Calculated properties

ilmenite-type MnGeO$_{3}$, Au at the Mn position, 1 of 8 replaced | LDA | net spin magnetization integrated over the cell 4.093 μ_B | maximum spin magnetic moment on a single atom 4.242 μ_B
tetragonal LiAlI$_{4}$ (P-4m2, no. 115) | PBE+D3(BJ) | volume 33.2 Å³ per atom
trigonal Li$_{2}$FeP$_{2}$S$_{6}$ (P312, no. 149), Te at the S position, dopant: Te, 16.7% | PBE | net spin magnetization integrated over the cell 4 μ_B | maximum spin magnetic moment on a single atom 3.162 μ_B
tetragonal SrPbHfTiO$_{6}$ (I-4, no. 82) | LDA | mean clamped-ion dielectric constant 6.352
BiSbTe3, sheet | rSCAN (remark: doubtful) | conduction band minimum below the vacuum level 4.32 eV
(010) brannerite CdV$_{2}$O$_{6}$ surface, 3.5 Å slab | PBEsol | mean distance to the closest neighbouring atom 1.750 Å | vertical distance between the film's topmost and bottommost nuclei 2.545 Å | separation of the closest pair of atoms 1.671 Å
ZrTiSeO$_{5}$, 2D sheet | PBEsol | mean distance to the closest neighbouring atom 1.891 Å | thickness excluding van der Waals radii 5.054 Å | lattice parameter along the a axis 3.180 Å | lattice parameter b 3.963 Å | avg. NN distance (O) 1.807 Å
cubic CsRbPdCl$_{6}$ (F-43m, no. 216) | LDA | volume 25.3 Å³ per atom
(11-20) 2H delafossite CuAlO$_{2}$ surface, 7.1 Å slab | WC | conduction band minimum below the vacuum level 3.28 eV
trigonal NbSi$_{3}$C$_{4}$ (P3m1, no. 156), neutral Si-on-Nb antisite, 32-atom simulation cell | r²SCAN | mean density of states in a window of roughly ±0.4 eV centred on E$_{F}$ 0.167 states/eV per atom
BN (F-43m), (110) surface, 6.4 Å film | revTPSS | calculated minimum direct band gap 2.640 eV; vs expt.: BN (hexagonal (layered), P63/mmc): smallest direct gap = 6.42 eV (film, 300 K, photocurrent excitation spectroscopy)
L12 Pd$_{3}$Pt | LAK | mixing enthalpy (reference states: Pd and Pt, both in space group Fm-3m) -28.21 meV per atom